{"formula": "Hf2Sn", "sg": "Cmmm", "xc": "HSEsol", "volume per atom [Å3/atom]": 21.0}
{"formula": "BaSrCd4Ag2Zn2", "sg": "Amm2", "xc": "PBEsol", "volume per atom [Å3/atom]": 23.9}
{"formula": "NaBiW2O8", "sg": "I-4", "xc": "r2SCAN", "volume per atom [Å3/atom]": 13.2}
{"formula": "B2 VRu", "sg": "Pm-3m", "case": "biaxial ε∥ = +1.5%, (110) plane", "xc": "HSE06", "volume per atom [Å3/atom]": 13.2, "expt.": "unstrained VRu (Pm-3m): volume 13.50 Å³/atom (diffraction)"}
{"formula": "SrIrZn2", "sg": "Cm", "xc": "PBEsol", "volume per atom [Å3/atom]": 21.6}
{"formula": "In3Al2SbSe6", "sg": "C2/m", "xc": "PET-MAD-S 1.6 (machine-learned potential)", "volume per atom [Å3/atom]": 24.9}
{"formula": "Hf2SnS2Se4", "sg": "P3m1", "case": "-2% uniaxial strain along [11-20]", "xc": "r²SCAN+D3(BJ)", "volume per atom [Å3/atom]": 24.3}
{"formula": "MnCo3Ga4", "sg": "P4/mmm", "case": "uniaxial strain ε = +2% along [001]", "xc": "HSE06", "volume per atom [Å3/atom]": 13.1}
{"formula": "V3Cu", "sg": "Cmmm", "xc": "LDA", "volume per atom [Å3/atom]": 12.2}
{"formula": "RbTlPdF3Br", "sg": "Pm", "xc": "SevenNet-l3i5 (machine-learned potential)", "volume per atom [Å3/atom]": 24.4}
{"formula": "ScLiGaAl", "sg": "Pmmm", "xc": "SevenNet-l3i5 (machine-learned potential)", "remark": "doubtful: it relaxed to a cell whose proportions differ from the given one's by over 8%", "volume per atom [Å3/atom]": 17.4}
{"formula": "BaSrAl4S4Se4", "sg": "C222", "case": "at 4 GPa", "xc": "PBEsol", "volume per atom [Å3/atom]": 23.2}
{"formula": "TiNbGaAl", "sg": "Pmmm", "case": "biaxial ε∥ = +1%, (100) plane", "xc": "optB86b-vdW", "volume per atom [Å3/atom]": 16.1}
{"formula": "MgCdZn2Se4", "sg": "Amm2", "xc": "MACE-MPA-0 (machine-learned potential)", "volume per atom [Å3/atom]": 26.1}
{"formula": "Ta5Mo3", "sg": "Cmmm", "xc": "r²SCAN+SOC", "volume per atom [Å3/atom]": 17.0}
{"formula": "Na", "sg": "Im-3m", "case": "-1.5% biaxial strain in the (111) plane", "xc": "r2SCAN", "remark": "doubtful: the k-mesh, or the interpolation on it, may be too coarse", "volume per atom [Å3/atom]": 37.0, "expt.": "unstrained Na (Im-3m): volume 37.98 Å³/atom (78 K, diffraction)"}